* BaFeSi3 (barium iron silicide) in #107, (100)-oriented surface, 6.4 Å thick film: PBEsol+SOC magnetic moment per atom 0.23 μB/atom
* AgNi2AsO6 in R3, neutral As interstitial, 40-atom cell: DFT (PBEsol) (remark: doubtful: the cell isn't fully relaxed) total spin moment per cell 6.78 Bohr magnetons, maximum atom-resolved spin moment 1.414 Bohr magnetons
* Cd4Se3Te in #38, neutral selenium self-interstitial, 32 atoms per supercell, pure elements as reference: DFT (r2SCAN) formation energy E_f 1.23 eV
* Li2RaGeSe4 in #121, neutral selenium vacancy, 32 atoms per supercell, pure elements as reference: DFT (PBEsol) formation energy E_f 1.92 eV
* CaRu2BGe2 in #123, neutral boron vacancy, 24-site supercell: DFT (r2SCAN) DOS within ~0.4 eV of E_F 0.306 states/eV per atom
* Ba2NbN3 (barium niobium nitride) in #15: DFT (r2SCAN) calculated lowest direct bandgap 2.338 eV
* Hf-Sc-Ru-Ni compound Hf3Sc3Ru4Ni2 in #139: DFT (r2SCAN) bulk modulus B 166 GPa
* SnGe3Si2N8 in #166, boron dopant on a silicon site, site fraction 1/4: hybrid DFT (HSE06) calculated widest DOS gap near the Fermi level E_F 1.886 eV, calculated ε(lowest unoccupied) − ε(highest occupied) 0.000 eV, total spin moment per cell 1 Bohr magnetons, maximum atom-resolved spin moment 0.409 Bohr magnetons
* Cu4Al3 in R3m: hybrid DFT (HSE06) (remark: doubtful: it includes the strain energy of another functional's geometry) E_form -0.05 eV atom⁻¹
* SrCaNi4Sn2 in P-6m2, Ga substituting for Sn, 1 in 8: hybrid DFT (HSE06) DOS within ~0.4 eV of E_F 0.468 states/eV per atom
* alpha-ZrSi in #62, (110)-oriented surface, 8.3 Å thick film: DFT (r2SCAN) work function φ 3.93 eV
* Hf-Pd-In compound Hf6PdIn2 in #189, neutral antisite hafnium on the indium sublattice, 27-site supercell: vdW-DF3-opt2 DOS within ~0.4 eV of E_F 0.949 states/eV per atom
* In2Ga3N5 (indium gallium nitride) in #44, neutral gallium vacancy (site 2 of 2), 30-site supercell: DSH (remark: doubtful) calculated widest DOS gap near the Fermi level E_F 1.567 eV, calculated ε(lowest unoccupied) − ε(highest occupied) 1.567 eV; vs experimental value: In2Ga3N5 (alloy, P63mc): band gap 2.05 eV (film, optical transmission)
* Y2ScGe2 in P4/mbm, (100) surface, 10.9 Å film: DFT (r2SCAN) work function φ 3.04 eV
* Sc2AsSb in P63/mmc, Bi substituting for Sb, 1 in 8: PET-OMat-S (machine-learned potential) ΔE_sub 0.62 eV
* Ba4Te3Se in Im-3m: PET-OMAD-S (machine-learned potential) bulk modulus B 35 GPa